Formula  Symmetry  Case  experiment  Theory  Remark  Result
CrNbTa2P4  #25  SL with (m, n) = (1, 1)  -  PBE  -  ρ 8.646 g/cc; avg. NN distance rNN 2.455 Å; lattice parameter a 3.280 Å; cell parameter along the b axis 6.511 Å; c 5.671 Å; average nearest-neighbor distance around Nb (CN = 6) 2.560 Å
A15 niobium stannide  -  -  volume = 18.64 Å³/atom (diffraction)  r2SCAN  -  average volume per atom 18.6 Å³ per atom
SnO2  -  sheet, two layers, parallel, O over O  -  PBEsol  -  calculated lowest direct bandgap 2.825 eV
Cu6PdRhN2  P4/mmm  2 + 2 superlattice  -  BLYP  -  formation energy 0.15 eV per atom
Cr2VNbTi2N6  #156  SL with (m, n) = (1, 1)  -  LDA  -  magnetic moment 0.31 μ_B/atom
Pb4GeCSn2  #115  SL with (m, n) = (1, 1)  -  PET-OMAD-S (machine-learned potential)  -  average volume per atom 30.9 Å³ per atom
CrMoNi6  P21/m  2 + 2 superlattice  -  MACE-MPA-0 (machine-learned potential)  not the ground state  Hill shear modulus 96.76 GPa; E_VRH 252.3 GPa; Poisson's ratio (Voigt–Reuss–Hill average) 0.304; polycrystalline longitudinal sound velocity 6.189 km s⁻¹; polycrystalline transverse sound velocity 3.286 km s⁻¹; elastic-constant Debye temperature TD 483.2 K
Zn2Co2O2TeSe  #156  SL with (m, n) = (1, 1)  -  PBEsol  doubtful: the average over energy may be far from the value at the Fermi level itself, and can even change the other way  density of states within about 0.4 eV of the Fermi energy 0.682 states/eV per atom
VCo2Sn  Fm-3m  -  saturation moment per atom = 0.302 μB (L2_1 Heusler)  PBEsol  -  magnetic moment 0.74 μ_B/atom
Ti2Te2P  -  ultrathin sheet  -  PET-OMAD-S (machine-learned potential)  doubtful: it includes the strain energy of another functional's geometry  formation energy -0.95 eV per atom
CdMnPI  #156  -  -  PBEsol  -  calculated energy band gap 0.00 eV
InS  -  sheet, two layers, parallel, S over S  -  HSE06@PBE  -  calculated lowest direct bandgap 2.379 eV
WSeTe  -  ultrathin sheet, double layer, interlayer rotation 180°, Se at the Te top site  -  LDA  doubtful  ionization energy 4.16 eV
PtPdGeSi  #4  SL with (m, n) = (2, 2)  -  PBE  -  density of states within about 0.4 eV of the Fermi energy 0.290 states/eV per atom
titanium disulphide  -  ultrathin sheet, two stacked monolayers, same orientation, sulfur above deeper-lying sulfur  -  PBE+D3(BJ)  doubtful  density of states within about 0.2 eV of the Fermi energy 0.135 states/eV per atom
Pd4SnPbGe2  P21  2 + 2 superlattice  -  PET-OMat-S (machine-learned potential)  -  average volume per atom 18.7 Å³ per atom
InNb3  #223  -  a = 5.304 Å (annealed)  r2SCAN  -  ρ 8.754 g/cc; avg. NN distance rNN 2.731 Å; lattice parameter a 5.305 Å; average nearest-neighbor distance around In (CN = 12) 2.966 Å
In2AlGaSb4  Pm  1 + 1 superlattice  -  PET-OMAD-S (machine-learned potential)  -  Hill shear modulus 23.54 GPa; E_VRH 60.18 GPa; Poisson's ratio (Voigt–Reuss–Hill average) 0.278; Vickers hardness (empirical model) 3.555 GPa; polycrystalline longitudinal sound velocity 3.790 km s⁻¹; polycrystalline transverse sound velocity 2.101 km s⁻¹
SnGeSeS  #6  SL with (m, n) = (4, 4)  -  rev-vdW-DF2  -  ρ 5.180 g/cc; avg. NN distance rNN 2.591 Å; lattice parameter a 4.424 Å; cell parameter along the b axis 3.938 Å; c 22.26 Å; conventional-cell β 90.07 degrees
Cd2AsI  -  ultrathin sheet  -  revPBE+D3(BJ)+SOC  -  conduction band minimum below the vacuum level 3.66 eV
wurtzite aluminium arsenide  -  -  AlAs (F-43m): volume = 22.67 Å³/atom (diffraction)  PBE  -  average volume per atom 23.5 Å³ per atom
Sn2Pb2Se2TeS  #123  SL with (m, n) = (1, 1)  -  SevenNet-l3i5 (machine-learned potential)  -  formation energy -0.43 eV per atom
InAlGaN3  Pmm2  2 + 2 superlattice  -  PBEsol  -  average volume per atom 12.5 Å³ per atom
Zr2SrBaO6  #123  -  -  MACE-MPA-0+D3(BJ) (machine-learned potential)  -  average volume per atom 14.9 Å³ per atom